First-principles data

Calculations on RuRh2CoAl4 (P4mm) (-2.25% biaxial strain in the (001) plane) with PBE yield a calculated E_gap of 0.0 eV.
Calculations on GeSi7C8 (P3m1) with PBE+D3(BJ) yield a calculated minimum vertical band gap of 3.337 eV.
Calculations on NbMoN₂I₂ (P-6m2, hexagonal) with LDA yield a calculated E_gap of 0.0 eV.
With rigid-ion Morse (force field), we obtain for TiSiO4 (Cmmm) (at 5 GPa) a volume per atom of 9 A^3/atom.
With rev-vdW-DF2, we obtain for Mo₄Se₃Te₅ (Pm, monoclinic) (under biaxial strain of -1% in the (001) plane) (remark: doubtful) a m_h* (harmonic average over directions) of 1.685 m₀.
Calculations on Ba₂CuMnF₉ (P2₁, monoclinic) with PBE+U yield a formation energy per atom of -3.2 eV atom⁻¹.
Calculations on cubic perovskite RbMgF3 (Pm-3m) with PBE+D3(BJ) (remark: doubtful) yield a m_h* (harmonic average over directions) of 2.603 m₀.
When CdTe (F-43m) is measured, the volume is 34.01 Å³/atom (diffraction). Calculations on zinc-blende CdTe (F-43m) with PBE yield a volume per atom of 36 A^3/atom.
With optB88-vdW, we obtain for VMo₇N₈ (P3m1, trigonal) a density of electronic states g(E) within roughly 0.4 eV on either side of the Fermi level of 0.441 states/eV per atom.
With LDA, we obtain for Pb₂ZrTiO₆ (Amm2, orthorhombic) (uniaxially strained by +2% along [100], zero transverse strain) a m_h* (harmonic average over directions) of 0.536 m₀, a total energy per atom referenced to zero strain of 3.730 meV per atom and a tension-positive uniaxial stress of 4.716 GPa.
Measurements on AlN (P63mc) at ambient pressure find a volume of 10.43 Å³/atom (diffraction). With PBE, we obtain for wurtzite AlN (P6₃mc, hexagonal) (at p = 2.5 GPa) a volume per atom of 10 A^3/atom.
Calculations on BiSb3SeTe5 (R3m) with PBE+D4 (remark: doubtful: it includes the strain energy of another functional's geometry) yield a formation energy per atom of -0.2 eV atom⁻¹.
Calculations on CsCl-type RuAl (under biaxial strain of +1.5% in the (001) plane) with PBEsol yield a lowest optical-branch frequency at the BZ center (negative for an imaginary mode) of 308.5 cm⁻¹.
When unstrained MnS (α, Fm-3m) is measured, the ordered moment is 5 μB (for Mn, 4.2 K). Calculations on MnS (R-3m, rhombohedral) (uniaxially strained by +1.6% along [0001], zero transverse strain) with PBE+rVV10L+U yield a largest on-site spin moment of 4.536 μ_B, a total energy per atom referenced to zero strain of 1.693 meV per atom and a tension-positive uniaxial stress of 2.098 GPa.
In the lab, SrMnO3 (P63/mmc) shows a volume of 11.64 Å³/atom (diffraction). Calculations on 4H-SrMnO₃ (P6₃/mmc, hexagonal) with PBEsol (remark: not the ground state) yield a volume per atom of 12 A^3/atom.
With PBEsol, we obtain for Mg2Zn2S3Se (P3m1) (+2.4% biaxial strain in the (10-10) plane) a c lattice constant of 13.26 Å, a crystallographic density D_x of 3.327 g/cm^3, an average nearest-neighbor distance of 2.398 Å, a min. Zn–1NN distance of 2.344 Å, a maximum first-shell Zn–neighbour separation r_max of 2.401 Å and a relative change in the (10-10) interplanar spacing of -2.191 %.
With PET-OMAD-S+D3(BJ) (machine-learned potential), we obtain for SnF₂Br₂ (Cmmm, orthorhombic) (under biaxial strain of +2.4% in the (010) plane) (remark: without LO-TO splitting) a highest Γ-point phonon frequency of 334 cm⁻¹.
Experimentally, In0.75Ga0.25P (P63mc) has a band gap of 1.6 eV (nanostructure, 10 K, photoluminescence assigned to band-to-band emission). With GW (G0W0 from PBE), we obtain for In3GaP4 (P-43m) (-3.6% uniaxial strain along [110], other dimensions held) a calculated E_gap of 1.4 eV.
With PET-OMat-S (machine-learned potential), we obtain for PdIr₃Ge₄ (Pm, monoclinic) a G_Hill of 67.10 GPa, a Hill-averaged Young's modulus of 176.6 GPa, a ν_H of 0.316, a speed of sound (longitudinal, polycrystalline) of 4.463 km/s, a S-wave velocity of the polycrystalline material of 2.316 km/s and a Debye temperature from elastic constants of 305.3 K.
Calculations on wurtzite GaN (P6₃mc, hexagonal) (under biaxial strain of +3.6% in the (0001) plane) with SevenNet-0 (machine-learned potential) yield a total energy per atom referenced to zero strain of 33.45 meV per atom and an average in-plane stress (tensile positive) of 11.96 GPa.
With r2SCAN, we obtain for Y₂In₃AlN₆ (Cm, monoclinic) a cell length a of 14.04 Å, a lattice parameter b of 3.347 Å, a c lattice constant of 6.761 Å, a crystallographic density D_x of 6.820 g/cm^3, an average nearest-neighbor distance of 2.182 Å and a ∠(a, c) of the conventional cell of 104.0 deg.
Calculations on InAlN2 (P3m1) (+3% biaxial strain in the (0001) plane) with PBEsol yield a cell length a of 3.415 Å, a c lattice constant of 10.62 Å, a crystallographic density D_x of 5.256 g/cm^3, an average nearest-neighbor distance of 1.987 Å, a min. In–1NN distance of 2.111 Å and a maximum first-shell In–neighbour separation r_max of 2.202 Å.
Calculations on Pt2BC2 (I4/mmm) with r2SCAN yield a lowest optical-branch frequency at the BZ center (negative for an imaginary mode) of -318.0 cm⁻¹.
Calculations on NbZrCN (P4/mmm) with PBEsol yield a cell length a of 3.168 Å, a c lattice constant of 4.535 Å, a crystallographic density D_x of 7.667 g/cm^3, an average nearest-neighbor distance of 2.240 Å, a min. Nb–1NN distance of 2.240 Å and a maximum first-shell Nb–neighbour separation r_max of 2.267 Å.